Sc2TiGaC (space group P4/mmm) was studied in BEEF-vdW (remark: without LO-TO splitting), where its top optical phonon equals 596 cm⁻¹.
Within PET-OMAD-S (machine-learned potential), Al3In2IrSc3 (space group P-62m) (remark: without LO-TO splitting) is found to have a top optical phonon of 354 cm⁻¹.
RuNaF6 (space group R-3) ((0001) in-plane biaxial strain of +0.5%) was studied in hybrid DFT (HSE06) (remark: doubtful: it relaxed to a cell whose proportions differ from the given one's by over 8%; without LO-TO splitting), where its top optical phonon equals 688 cm⁻¹.
V2NiTe4 (space group C2/m) was studied in DFT (r2SCAN) (remark: without LO-TO splitting), where its top optical phonon equals 281 cm⁻¹.
Measurements on unstrained AlB2 (hexagonal AlB2-type, P6/mmm) find a highest zone-centre phonon of 980 cm⁻¹ (Raman scattering). AlB2 (space group P6/mmm) (+0.5% uniaxial strain along [0001]) was studied in DFT (r2SCAN) (remark: without LO-TO splitting), where its top optical phonon equals 1003 cm⁻¹.
GaAlAsSb (space group Pmc21) was studied in DFT (r2SCAN) (remark: without LO-TO splitting), where its top optical phonon equals 353 cm⁻¹.
RuLaGe2 (space group R-3m) was studied in DFT (r2SCAN) (remark: without LO-TO splitting), where its top optical phonon equals 219 cm⁻¹.
Ta5Pt (space group Cmmm) was studied in hybrid DFT (HSE06) (remark: without LO-TO splitting), where its top optical phonon equals 189 cm⁻¹.
Within DFT (r2SCAN), CaIr2SiGe (space group I4mm) (+2% biaxial strain in the (100) plane) (remark: without LO-TO splitting) is found to have a top optical phonon of 384 cm⁻¹.
Within DFT (r2SCAN), Mg2Zr2Zn (space group I4/mmm) (remark: without LO-TO splitting) is found to have a top optical phonon of 265 cm⁻¹.
NiAsSe (space group Pmn21) was studied in SevenNet-l3i5 (machine-learned potential) (remark: without LO-TO splitting), where its top optical phonon equals 239 cm⁻¹.
Within DFT-PBEsol, CrB-type scandium monosilicide (5 GPa) (remark: without LO-TO splitting) is found to have a top optical phonon of 426 cm⁻¹.
Mg5HgS4Te2 (space group R3) was studied in PET-MAD-S 1.6+D3(BJ) (machine-learned potential) (remark: without LO-TO splitting), where its top optical phonon equals 361 cm⁻¹.
PtFrH2 (space group Cmcm) was studied in PET-MAD-S 1.6 (machine-learned potential) (remark: without LO-TO splitting), where its top optical phonon equals 1625 cm⁻¹.
Within DFT (r2SCAN), MnGa (space group P213) (at 15 GPa) (remark: without LO-TO splitting) is found to have a top optical phonon of 312 cm⁻¹.
Sn2AgMgSr (space group I-4m2) (ε_[001] = -3%, uniaxial) was studied in DFT (r2SCAN) (remark: without LO-TO splitting), where its top optical phonon equals 244 cm⁻¹.
ZrTiAg (space group I4mm) (-1% uniaxial strain along [100]) was studied in PET-OMat-S (machine-learned potential) (remark: without LO-TO splitting), where its top optical phonon equals 247 cm⁻¹.
Within PET-OMat-S (machine-learned potential), WV2N (space group C2/m) (remark: without LO-TO splitting) is found to have a top optical phonon of 699 cm⁻¹.
LaPtIn3 (space group I4mm) was studied in PET-OMAD-S (machine-learned potential) (remark: doubtful: it relaxed to a cell whose proportions differ from the given one's by over 8%; without LO-TO splitting), where its top optical phonon equals 191 cm⁻¹.
Within DFT (r2SCAN), LuLaLi2Te4 (space group P2/m) (remark: without LO-TO splitting) is found to have a top optical phonon of 213 cm⁻¹.
Co2CaSiSb (space group I4mm) ((001) in-plane biaxial strain of -1.2%) was studied in DFT-PBEsol (remark: without LO-TO splitting), where its top optical phonon equals 405 cm⁻¹.
CsCaAs (space group P4/nmm) was studied in DFT-PBEsol (remark: without LO-TO splitting), where its top optical phonon equals 217 cm⁻¹.
Within DFT-PBEsol, GeSi2 (space group Imma) (2 GPa) (remark: without LO-TO splitting) is found to have a top optical phonon of 507 cm⁻¹.
TaZnGaMg (space group I-4m2) (on the lattice of TaZnGaAl) was studied in hybrid DFT (HSE06) (remark: without LO-TO splitting), where its top optical phonon equals 401 cm⁻¹.